DFT results

At the LAK level, fcc Ni shows a net magnetization of 0.85 μB/atom. In experiments on it, the saturation moment per atom is 0.61 μB (fcc). At the rev-vdW-DF2 level, tetragonal EuVO$_4$ (I4$_1$/amd, tetragonal) shows a net magnetization of 1.00 μB/atom. According to optB88-vdW, CeRhIn5 (P4/mmm) has a net magnetization of 0.15 μB/atom. At the MS2 level, C15 LuFe$_2$ shows a net magnetization of 1.04 μB/atom. When LuFe2 (Fd-3m) is measured, the saturation moment per atom is 0.99 μB (4.2 K, saturation magnetization). At the LDA level, hexagonal Cr$_2$GaC (P6$_3$/mmc, hexagonal) shows a net magnetization of 0.00 μB/atom. According to PBE+U, half-Heusler NbFeSb has a net magnetization of 0.00 μB/atom. According to rVV10, cubic P₁₂PrRu₄ (Im3̄) (remark: 4f moments left out) has a net magnetization of 0.00 μB/atom. According to LDA, Cr5Ge3 (I4/mcm) has a net magnetization of 0.00 μB/atom. According to r2SCAN0, monoclinic K$_3$GdF$_6$ (P2$_1$/c, monoclinic) has a net magnetization of 0.70 μB/atom. At the optB86b-vdW level, CeCoIn5 (P4/mmm) shows a net magnetization of 0.13 μB/atom. According to BEEF-vdW, Fe2MnSi (Fm-3m) (remark: in its own antiferromagnetic order) has a net magnetization of 0.00 μB/atom. Experiment gives it a saturation moment per atom of 0.625 μB (isothermal magnetization at 100 K). According to RPBE, MgCu2-type TmPt$_2$ (remark: 4f moments left out) has a net magnetization of 0.00 μB/atom.